{"formula": "monoclinic InTe", "sg": "No. 12", "xc": "HSE06+D3", "formation energy [eV/atom]": -0.4, "experimental value": "InTe (I4/mcm): formation enthalpy -17.2 kcal/mol, or -0.373 eV/atom (298 K)"}
{"formula": "SrZn2O3", "sg": "Immm", "xc": "HSE06", "net magnetic moment [μB/atom]": 0.0}
{"formula": "orthorhombic K2WS4", "sg": "No. 62", "xc": "HSE06+D3", "theoretical band gap [eV]": 2.5}
{"formula": "rhombohedral SnGeTeS(11-20) surface", "sg": "No. 160", "xc": "r2SCAN+rVV10", "surface energy [J/m2]": 0.4}
{"formula": "monoclinic Sr2YPaO6(010) surface", "sg": "No. 14", "xc": "r2SCAN", "surface energy [J/m2]": 1.2}
{"formula": "Y4Al4O11", "sg": "P1", "xc": "r2SCAN", "shear modulus [GPa]": 114, "Young's modulus [GPa]": 283}
{"formula": "cubic Na3Al3Sb4", "sg": "No. 220", "xc": "r2SCAN", "net magnetic moment [μB/atom]": 0.0}
{"formula": "dolomite-type BaSn(BO3)2", "xc": "r2SCAN", "bulk modulus [GPa]": 108}
{"formula": "cubic Pb2Pa2O7(331) surface", "sg": "No. 227", "xc": "r2SCAN+rVV10", "surface energy [J/m2]": 0.9}
{"formula": "rhombohedral Y4Sc3S8", "sg": "No. 166", "xc": "r2SCAN", "bulk modulus [GPa]": 86}
{"formula": "orthorhombic Ni9Si", "sg": "No. 65", "xc": "r2SCAN", "shear modulus [GPa]": 101, "Young's modulus [GPa]": 263}
{"formula": "tetragonal Zr31SbO64", "sg": "No. 119", "xc": "r2SCAN", "volume [Å³/atom]": 11}
{"formula": "BiSi4N7", "sg": "F-43m", "xc": "r2SCAN", "theoretical band gap [eV]": 0.0}
{"formula": "hexagonal Hf4Ag2AlN2(0001) surface", "sg": "No. 194", "xc": "r2SCAN", "adsorption energy of whole H2O in r2SCAN [eV]": -0.32}
{"formula": "Y3Ni2C4I", "sg": "Amm2", "xc": "r2SCAN", "net magnetic moment [μB/atom]": 0.0}
{"formula": "orthorhombic CsMoTcO7(010) surface", "sg": "No. 28", "xc": "r2SCAN+U+rVV10", "surface energy [J/m2]": 0.1}
{"formula": "monoclinic Hf2TaNbC4", "sg": "No. 10", "xc": "r2SCAN", "formation energy [eV/atom]": -0.9}
{"formula": "hexagonal SrZnSi", "sg": "No. 194", "xc": "r2SCAN", "density [g/cm³]": 4.21, "energy above competing phases [meV/atom]": -59, "cohesive energy [eV/atom]": 3.16, "states at Fermi level [per eV per atom]": 0.17, "experimental value": "density 4.13 g/cm³ (Ni2In type, direct density measurement)"}
{"formula": "tetragonal Co2Pd(101) surface", "sg": "No. 139", "xc": "r2SCAN", "work function [eV]": 4.6}
{"formula": "LaZr35", "sg": "P-6m2", "xc": "r2SCAN", "formation energy [eV/atom]": 0.0}
{"formula": "Cu3Au-type LiAu3", "xc": "r2SCAN", "volume [Å³/atom]": 16, "experimental value": "volume 15.68 Å³/atom (diffraction)"}
{"formula": "monoclinic Sr3AlN3", "sg": "No. 14", "xc": "r2SCAN+rVV10", "net magnetic moment [μB/atom]": 0.0}
{"formula": "hexagonal MgCu2Be3(10-10) surface", "sg": "No. 191", "case": "sites: 1", "xc": "RPA, on RPBE's structures", "adsorption energy of Cl in the RPA [eV]": -2.19, "adsorption energy of OH in the RPA [eV]": -1.97, "adsorption energy of Cl less that of OH in the RPA [eV]": -0.23}
{"formula": "CaMgSnS4", "sg": "P2/m", "case": "(111) surface", "xc": "r2SCAN+rVV10", "ionization energy [eV]": 5.8}
{"formula": "monoclinic Ce2HfO5", "sg": "No. 15", "xc": "r2SCAN", "remark": "the magnetic order is undecided", "largest atomic moment [μB]": 0.89, "magnetisation [T]": 0.20, "lead of parallel spins over the best other order [meV per magnetic atom]": 0.0}
{"formula": "Zr2GaBi2Sb", "sg": "P-4m2", "xc": "r2SCAN", "density [g/cm³]": 9.24, "energy above competing phases [meV/atom]": 48, "cohesive energy [eV/atom]": 4.05, "states at Fermi level [per eV per atom]": 0.36}
{"formula": "tetragonal InGaAs2", "sg": "No. 112", "xc": "r2SCAN", "shear modulus [GPa]": 36, "Young's modulus [GPa]": 92}
{"formula": "monoclinic Sr2ZrTi2O8", "sg": "No. 5", "xc": "r2SCAN", "formation energy [eV/atom]": -3.5}
{"formula": "LiInSeS", "sg": "P-3m1", "xc": "r2SCAN+rVV10", "formation energy [eV/atom]": -1.0}
{"formula": "Y2NiRhSi2", "sg": "Pmc21", "case": "(011) surface, no spin", "xc": "r2SCAN", "surface energy [J/m2]": 1.2}
{"formula": "cubic Mg4Ru7Ge6", "sg": "No. 229", "xc": "r2SCAN", "largest atomic moment [μB]": 0.81, "magnetisation [T]": 0.23, "size of the spin polarisation at Fermi level [%]": 27, "lead of parallel spins over the best other order [meV per magnetic atom]": 10}
{"formula": "tetragonal Th4ZrAgIn2(110) surface", "sg": "No. 140", "xc": "r2SCAN", "surface energy [J/m2]": 1.1}